Computed values

DFT (PBEsol) predicts that a (001) slab of CdBiS2Cl (space group Pnma, no. 62) (t_film = 18.8 Å) has an average nearest-neighbor distance of 2.571 Å, a film thickness measured between the outermost atomic centers of 17.32 Å and a minimum interatomic distance of 2.459 Å.
DFT-LDA gives Fe2CoNi (space group P4/mmm, no. 123) a D(E) averaged from about 0.2 eV below to about 0.2 eV above E_F of 1.256 states/eV per atom, a mean Fermi speed of 2.187 10⁵ m/s, a spin polarization near the Fermi level of -74.70 % and a largest single-site spin moment (m_max) of 2.583 μ_B.
revPBE gives a (111) film of CaCd3 (about 13 Å thick, with Bi for the outermost Ca) (remark: doubtful) a D(E) averaged from about 0.2 eV below to about 0.2 eV above E_F of 0.538 states/eV per atom.
DFT (PBE) predicts that the point defect C_N (next to 6 Sc) in LuSc2N3 (space group P-3m1, no. 164) (8.33% C substitution) (remark: doubtful) has a D(E) averaged from about 0.4 eV below to about 0.4 eV above E_F of 0.157 states/eV per atom.
PBE+D3 gives Ga2AlInO6 (space group Cm, no. 8) a CBM effective mass of 0.26 m_e.
HSE06@PBE gives a two-dimensional structure of BiSbSe2Te (space group R3m, no. 160) (1L) a calculated direct band gap of 1.804 eV. When bulk BiSbSe2Te (tetradymite solid solution, R-3m) is measured, the band gap is 0.3 eV (77 K, scanning tunneling spectroscopy).
r2SCAN+SOC gives a (11-20) slab of SiGe (space group P3m1, no. 156) (6.0 Å slab, dangling bonds saturated with H) an ionization potential (IP) of 4.91 eV.
DFT (PBEsol) predicts that Ba2ZnSb2 (space group C2/c, no. 15) has a unit cell dimension a of 9.930 Å, a unit cell dimension b of 14.05 Å and a lattice parameter c of 6.910 Å.
DFT (PBEsol) gives a neutral O interstitial in In3GaN4 (space group P63mc) (32-atom cell) a calculated HOMO-LUMO gap of 0.152 eV.
PBE+D3(BJ) predicts that the point defect Sb_Se (site 1 of 2) in TiNbW2S4Se4 (space group P-6m2, no. 187) (6.25% Sb substitution) has a unit cell dimension a of 3.292 Å, a lattice parameter c of 24.38 Å, an average distance from the impurity site to the 3 nearest atoms of 2.803 Å and a ΔV/V (per-atom volumes) of -0.268 %.
r2SCAN meta-GGA gives a (0001) slab of Nb3S4 (space group P63/m, no. 176) (t_film = 8.4 Å) a calculated VBM–CBM gap of 0.00 eV. Experiment gives bulk Nb3S4 (P63/m) a band gap of 0 eV (a metal, no gap).
SCAN gives BaCaMg2Zn2 (space group Amm2, no. 38) a D(E) averaged from about 0.4 eV below to about 0.4 eV above E_F of 0.610 states/eV per atom.
r2SCAN+rVV10 gives PbBi2Se4 (space group R-3m, no. 166) a CBM effective mass of 0.15 m_e.
r2SCAN meta-GGA gives the point defect N_O (3-fold site) in Rb2Al2As2O7 (space group Imm2, no. 44) (14.3% N substitution) (remark: doubtful) a largest single-site spin moment (m_max) of 0.566 μ_B.
DFT (PBEsol) predicts that the (110) surface of Pd (space group Fm-3m) (4.1 Å film) has a vacuum work function of 4.76 eV. In experiments on it, the work function is 5.07 eV ((110) face, from a review of measurements).
PBE+D3(BJ) predicts that Ti2Cl3Br3 (space group Cm, no. 8) has an average spacing between neighboring layers of 6.146 Å.
r2SCAN+D3(BJ) gives a (001) slab of B1 barium selenide (t_film = 13.3 Å) a γ_surf of 0.43 J/m^2.
DFT (PBE) predicts that the neutral point defect Y_i in LiYS2 (space group R-3m, no. 166) (relative to the pure elements, supercell of 28 atoms) (remark: doubtful: it includes the strain energy of another functional's geometry) has a defect formation energy of -0.16 eV.
r2SCAN meta-GGA gives a (11-20) slab of RbYS2 (space group R-3m, no. 166) (t_film = 6.1 Å) an ionization potential (IP) of 4.26 eV.
DFT-LDA predicts that a (010) slab of MgCd3O4 (space group Amm2, no. 38) (t_film = 4.3 Å) (remark: doubtful: it includes the strain energy of another functional's geometry) has a γ_surf of 2.29 J/m^2.
DFT-LDA gives a (001) slab of rocksalt strontium sulfide (t_film = 11.8 Å) an average nearest-neighbor distance of 2.925 Å, a film thickness measured between the outermost atomic centers of 8.865 Å and a minimum interatomic distance of 2.904 Å.
DFT (PBE) predicts that a (101) slab of ThCr2Si2-type BaCo2As2 (t_film = 7.6 Å) has a vacuum work function of 3.68 eV.
r2SCAN+D4 predicts that a two-dimensional structure of Sb4Se3Te3 (space group C2/m, no. 12) (1L) has an electron affinity χ of 4.46 eV.
DFT-LDA gives a sheet of InS (space group P-6m2) (3 layers) an ionization potential (IP) of 6.04 eV.
r2SCAN meta-GGA gives a neutral O vacancy (site 3 of 3) in Cd5ZnO6 (space group P-3m1) (36-atom cell) (remark: doubtful) a total spin moment per cell of 0.125 μ_B and a largest single-site spin moment (m_max) of 0.012 μ_B.
DFT (PBEsol) gives Ga3AlAsP2Sb (space group Pmm2, no. 25) a volume per atom of 22.7 Å³/atom.
Tersoff (force field) gives a (11-20) slab of CSi3 (space group R3m, no. 160) (t_film = 10.0 Å) a γ_surf of 1.29 J/m^2.
MEAM (force field) gives a (111) slab of aluminum (t_film = 11.7 Å) a γ_surf of 0.63 J/m^2. Measurements on Al (Fm-3m) find a mean surface energy of 1.08 J/m² (solid at melting point).
PW91 gives a (010) slab of GeSc2Se2Te2 (space group Imm2, no. 44) (t_film = 8.7 Å) an electron affinity χ of 4.22 eV.
DFT-LDA predicts that the neutral point defect v_P in NbSiP (space group P4/nmm, no. 129) (24-atom simulation cell) has a D(E) averaged from about 0.4 eV below to about 0.4 eV above E_F of 0.280 states/eV per atom.
DFT (PBEsol) gives a (11-20) slab of Li2SnN2 (space group P-3m1, no. 164) (t_film = 6.5 Å) an average nearest-neighbor distance of 2.034 Å, a film thickness measured between the outermost atomic centers of 5.258 Å and a minimum interatomic distance of 1.995 Å.
vdW-DF-cx gives the point defect Zr_Y in lanthanum yttrium oxide (space group P3m1, no. 156) (substituted fraction x = 1/6) (remark: doubtful: it includes the strain energy of another functional's geometry) a substitution energy E_sub of 2.18 eV.